{"formula": "Y2CF2", "sg": "P-3m1", "xc": "DFT-PBEsol", "cell volume per atom [Å3/atom]": 14.4}
{"formula": "Heusler YAg2In", "xc": "SevenNet-l3i5 (machine-learned potential)", "cell volume per atom [Å3/atom]": 21.6, "measured": "volume = 20.66 Å³/atom (diffraction)"}
{"formula": "Ti3WN2", "sg": "Imma", "xc": "DFT-r2SCAN", "cell volume per atom [Å3/atom]": 12.2}
{"formula": "Fe2C", "sg": "I4/mcm", "xc": "DFT-PBEsol", "cell volume per atom [Å3/atom]": 8.4}
{"formula": "TiZn", "sg": "P4/nmm", "xc": "DFT-HSE06", "cell volume per atom [Å3/atom]": 15.6}
{"formula": "VPtS3Te", "sg": "P3m1", "xc": "rVV10", "cell volume per atom [Å3/atom]": 21.4}
{"formula": "Ga4N3As", "sg": "Pmm2", "xc": "DFT-PBEsol", "cell volume per atom [Å3/atom]": 13.6}
{"formula": "aluminium nitride", "sg": "R3m", "xc": "DFT (LDA)", "cell volume per atom [Å3/atom]": 10.2, "measured": "AlN (P63mc): volume = 10.43 Å³/atom (diffraction)"}